DFT results

PBE gives BiScO3 (space group No. 140) a lattice constant a of 5.716 Å, a lattice constant c of 8.148 Å, a density of 7.535 g/cm³ and a mean distance to the nearest neighbour of 2.155 Å.
PBE predicts that Ba2SnTiO6 (space group No. 123) (-1% biaxial strain in the (110) plane) has an energy relative to the unstrained cell of 3.017 meV/atom and a mean in-plane stress, positive in tension of -3.293 GPa.
PBEsol gives L10 CoNi (at 10 GPa) a volume of 10.0 Å³/atom.
PBEsol predicts that a 2D sheet of ScSbSTe2 (remark: doubtful) has an electron affinity of 3.35 eV.
PBEsol gives K4AlTaCl12 (space group No. 166) (+2.4% biaxial strain in the (10-10) plane) (remark: doubtful) a mean electron effective mass of 1.72 m_e.
PBEsol predicts that Cs2O (space group Pnnm) has a volume of 31.6 Å³/atom. In the lab, Cs2O (R-3m) shows a volume of 33.10 Å³/atom (diffraction).
PBEsol predicts that Ba3ZrPb2O9 (space group No. 164) has a mean electron effective mass of 0.21 m_e.
r²SCAN predicts that fluorite-type LuH2 (space group No. 225) has a lowest optical phonon at the zone centre (negative if imaginary) of 999.0 cm⁻¹.
HSE06@PBE gives In3Al3P4As2 (space group No. 8) (+0.8% biaxial strain in the (010) plane) a calculated band gap of 2.06 eV.
HSE06@PBE gives Na3Cl2Br (space group I4/mmm) (+1% biaxial strain in the (110) plane) a calculated band gap of 5.82 eV.
PBEsol gives SiC (space group Cm) (+1.6% uniaxial strain along [010]) a longest distance from Si to its first shell of neighbours of 1.942 Å and a mean transverse strain of -0.351 %.
PW91 predicts that Fe4N (space group No. 221) (no spin) has a density of states within about 0.2 eV of the Fermi level of 2.238 states/eV per atom and an energy relative to the ferromagnetic start of 426.8 meV per Fe atom.
LAK predicts that WVN2 (space group Pmm2) has a calculated band gap of 0.00 eV.
PBE gives AuGeN (space group P63mc) (remark: doubtful) a lattice constant c of 12.42 Å.
PBEsol predicts that defect chalcopyrite HgGa2Se4 has a mean electron effective mass of 0.10 m_e.
SevenNet-0 (machine-learned potential) predicts that Sc3AlN4 (space group No. 166) has a shear modulus (Hill average) of 106.7 GPa, a Young's modulus (Hill average) of 275.8 GPa, an elastic constant C11 of 368.4 GPa, an elastic constant C12 of 162.8 GPa, an elastic constant C13 of 133.4 GPa and an elastic constant C33 of 397.0 GPa.
PBEsol gives hexagonal close-packed La (remark: without LO-TO splitting) a highest zone-center phonon frequency of 82 cm-1.
PET-OMat-S (machine-learned potential) gives HfZrTi2Si8 (space group No. 21) a bulk modulus of 129 GPa.
PBEsol gives FeCoPdNi (space group No. 47) (-3% biaxial strain in the (100) plane) a longest distance from Ni to its first shell of neighbours of 2.570 Å and a strain normal to the (100) plane of 3.582 %.
PBE gives InGa4N5 (space group I-4) a hole mass (harmonic mean over directions) of 0.299 m_e.
PBE predicts that YMoSe3 (space group P3m1) (+3.6% biaxial strain in the (0001) plane, other dimensions held) has a density of states within about 0.2 eV of the Fermi level of 0.467 states/eV per atom, a spin polarisation near the Fermi level of -40.42 % and a largest spin moment on one atom of 1.353 μB.
PBE gives FePtNi (space group No. 156) (-1.5% biaxial strain in the (0001) plane, other dimensions held) a net magnetic moment of 1.22 μB/atom.
PBE gives TaSbO5 (space group P2/m) a density of 6.417 g/cm³, a mean distance to the nearest neighbour of 1.950 Å, a lattice constant a of 6.827 Å, a lattice constant b of 3.868 Å, a lattice constant c of 7.812 Å and a β of the conventional cell of 106.2 °.
PBE predicts that cubic SrCl2 (+1% biaxial strain in the (001) plane) has a lowest optical phonon at the zone centre (negative if imaginary) of 120.2 cm⁻¹, a mean electronic relative permittivity of 2.858, a long-wavelength refractive index (mean over directions) of 1.690 and a birefringence (extraordinary less ordinary index) of -0.003. Measurements on unstrained SrCl2 (Fm-3m) find an electronic permittivity of 2.86 (single crystal, 300 K, from classical oscillator fit to measured reflectivity, far-infrared reflectivity) and a refractive index of 1.6.
PBEsol predicts that a sheet of Bi6SSe4Te4 (remark: doubtful) has an ionization energy of 5.72 eV.
r2SCAN+SOC predicts that Zr3Mo2AlN6 (space group No. 156) (-1.5% uniaxial strain along [0001]) has a density of states within about 0.4 eV of the Fermi level of 0.351 states/eV per atom.
PBEsol gives Cd3ZnO4 (space group No. 25) a volume of 14.4 Å³/atom.
PBEsol predicts that ScInN2 (space group No. 123) (+2% uniaxial strain along [001]) (remark: without LO-TO splitting) has a highest zone-center phonon frequency of 473 cm-1.
rSCAN gives DyBi2O4Br (space group No. 123) a net magnetic moment of 0.62 μB/atom.
PBE predicts that TiSnPt2S8 (space group C2/m) (+1.2% biaxial strain in the (001) plane) has a longest distance from Pt to its first shell of neighbours of 2.426 Å and a strain normal to the (001) plane of -0.589 %.
PBE predicts that Mg3ZnS4 (space group No. 221) has a volume of 17.9 Å³/atom.
PET-OMat-S (machine-learned potential) predicts that RbNiFeAs2 (space group No. 119) has a bulk modulus of 39 GPa.